K₂Ag₂ZrTe₄ (C222), niobium on the zirconium site (NbZr), sublattice concentration 1/4 / DD-RSH-CAM (remark: doubtful) / theoretical largest spacing between adjacent energy levels near the Fermi level: 1.651 eV
ScTiO (P4/nmm), neutral scandium-site vacancy (VSc), supercell size: 24 atoms, reference: pure elements / r²SCAN / E_form: 1.2 eV
Sn₂O₃ (C2/m), neutral oxygen-site vacancy (VO) (site 1 of 3), 30 atoms per supercell / HSE06+D3(BJ) / theoretical largest spacing between adjacent energy levels near the Fermi level: 1.335 eV / theoretical occupied-unoccupied gap: 1.335 eV
Ga₃AlAs₄ (R3m), neutral arsenic-site vacancy (VAs) (site 7 of 8), supercell size: 48 atoms, reference: pure elements / GGA-PBEsol / E_form: 3.2 eV
berndtite (SnS₂) (P-3m1), ruthenium on the tin site (RuSn), sublattice concentration 1/9 / r²SCAN / total spin moment ms of the cell: 2 Bohr magnetons / largest atomic spin magnetic moment: 1.206 Bohr magnetons
Cu₂ZnI₄ (I-42m), neutral iodine-site vacancy (VI), 35 atoms per supercell / r²SCAN / theoretical largest spacing between adjacent energy levels near the Fermi level: 0.934 eV / theoretical occupied-unoccupied gap: 0.934 eV; vs measured: Cu2ZnI4 (I-42m): band gap 3.1 eV (film, optical absorption)
WTi₂VC₄ (R-3m), neutral carbon-site vacancy (v_C) (next to 3 Ti and 3 V), supercell size: 32 atoms, reference: pure elements / GGA-PBEsol / E_form: 0.4 eV
Ca2Ta2Ni11Pd (I4/mmm) / MACE-MPA-0 (machine-learned potential) / Voigt–Reuss–Hill shear modulus: 56.98 GPa / E_Hill: 149.3 GPa / Γ-point frequency of the computational cell's topmost phonon branch: 271.5 cm⁻¹ / mixing enthalpy with respect to P4/mmm CaTaPd₆ and P4/mmm CaTaNi₆: 41.29 meV per atom / νH: 0.310 / speed of sound (longitudinal, polycrystalline): 4.770 km/s